* layered hexagonal aluminium nitride, ε_[0001] = +2.4%, uniaxial: PBE (remark: without LO-TO splitting) top optical phonon 693 cm-1; vs experimental value: AlN (F-43m): highest zone-centre phonon = 646 cm⁻¹ (film, infrared spectroscopic ellipsometry)